DFT results

At the PBEsol level, ordered Al0.5In0.5GaO3 (space group Cm, monoclinic) shows an energy of formation of -2.08 eV/atom. At the TPSS level, monoclinic B<sub>4</sub>N<sub>3</sub>P (space group Cm) (applied [010]–[100] shear of +2.4%) shows a calculated smallest direct gap of 2.208 eV. At the LDA level, Pb2TiSnO6 (space group I4mm) (+0.8% biaxial strain in the (001) plane) shows a mean electron mass of 0.30 m_e. At the PBEsol level, Ta2MoIn (space group Fm-3m) shows a density of states at the Fermi level of 1.532 states/eV per atom and a mean Fermi velocity of 2.293 10⁵ m/s. As measured, Ni2MnIn (L21, Fm-3m) has a saturation moment per atom of 1.11 μB (spontaneous magnetisation at 4.2 or 5 K). According to PBEsol, cubic Ni<sub>2</sub>MnIn (space group Pm-3m) has a net moment of 1.03 μB/atom. At the PET-OMat-S (machine-learned potential) level, MnO (space group R-3m) (-2% biaxial strain in the (0001) plane) (remark: doubtful) shows an energy relative to the unstrained cell of 7.561 meV/atom and a mean in-plane stress, positive in tension of -5.457 GPa. At the MACE-MPA-0 (machine-learned potential) level, trigonal MgCdZnO<sub>3</sub> (space group P3m1) (remark: without LO-TO splitting) shows a top optical phonon of 568 cm-1. According to WC, monoclinic ordered PtGe<sub>0.25</sub>Si<sub>0.75</sub> (space group Pm) has a density of states within about 0.2 eV of the Fermi level of 0.245 states/eV per atom. According to PET-OMat-S (machine-learned potential), hexagonal ordered Ta<sub>0.5</sub>Nb<sub>0.5</sub>P (space group P-6) has a volume of 18.1 Å³/atom. At the PBEsol level, orthorhombic ordered In<sub>0.75</sub>Ga<sub>0.25</sub> (space group Cmmm) (remark: without LO-TO splitting) shows a top optical phonon of 140 cm-1. According to PBE, AuZn (space group Fd-3m) has a density of states within about 0.2 eV of the Fermi level of 0.257 states/eV per atom and a mean Fermi velocity of 14.00 10⁵ m/s. According to PBE, tetragonal NaTaO3 (space group P4/mbm) (remark: doubtful) has a lowest optical phonon at the zone centre (negative if imaginary) of -173.5 cm⁻¹. According to r2SCAN, K2AgF4 (space group I4/mmm) (+1.5% biaxial strain in the (110) plane, other dimensions held) has a mean distance to the nearest neighbour of 2.304 Å, a shortest distance from F to its first shell of neighbours of 2.145 Å and a longest distance from F to its first shell of neighbours of 2.250 Å. According to PBE+D3(BJ), trigonal NbMoSe<sub>3</sub>Te (space group P3m1) (-0.8% biaxial strain parallel to (0001)) has a lattice constant a of 3.365 Å, a lattice constant c of 12.99 Å, a density of 7.212 g/cm³, a mean distance to the nearest neighbour of 2.591 Å, a shortest distance from Te to its first shell of neighbours of 2.778 Å and a longest distance from Te to its first shell of neighbours of 2.778 Å. According to GFN1-xTB (tight binding), trigonal TaSi<sub>4</sub>C<sub>3</sub>Ge<sub>2</sub> (space group P3m1) (under 0.5 GPa) has a volume of 14.5 Å³/atom. According to LDA, a two-dimensional (2D) nanosheet of ZnSnO<sub>2</sub> (remark: doubtful) has an electron affinity of 2.63 eV. At the PBEsol level, SiIn (space group I-4m2) shows a density of 5.754 g/cm³, a mean distance to the nearest neighbour of 2.754 Å, a lattice constant a of 5.310 Å, a lattice constant c of 2.925 Å and a mean distance from the In site to its 6 nearest neighbours of 2.811 Å. At the PBE+D3(BJ) level, orthorhombic ordered W<sub>0.75</sub>Mo<sub>0.25</sub>S<sub>2</sub> (space group Imm2) (-1% biaxial strain parallel to (010)) shows a volume of 17.1 Å³/atom. At the PBE level, tetragonal hafnium germanate (space group P-4m2) shows a density of 8.052 g/cm³, a mean distance to the nearest neighbour of 1.947 Å, a lattice constant a of 3.444 Å, a lattice constant c of 5.478 Å and a mean distance from the Ge site to its 4 nearest neighbours of 1.920 Å. At the PBEsol level, monoclinic GeSiN<sub>2</sub>O (space group Cm) (+2% biaxial strain parallel to (001)) (remark: doubtful) shows an energy relative to the unstrained cell of 8.922 meV/atom. When unstrained YN (Fm-3m) is measured, the volume is 14.65 Å³/atom (diffraction). According to PET-OMat-S+D3(BJ) (machine-learned potential), rock-salt yttrium(III) nitride (under uniaxial strain of +0.8% in the [110] direction) has a volume of 14.5 Å³/atom. At the PBEsol level, monoclinic V<sub>2</sub>W<sub>3</sub>C<sub>2</sub>N<sub>3</sub> (space group Pm) shows a density of states within about 0.2 eV of the Fermi level of 0.196 states/eV per atom. At the r2SCAN level, orthorhombic La<sub>3</sub>CrPbO<sub>8</sub> (space group Cmcm) shows a net moment of 0.08 μB/atom. At the LDA level, ordered ZrS0.5Se0.5Te (space group P3m1, trigonal) shows an energy of formation of -1.12 eV/atom.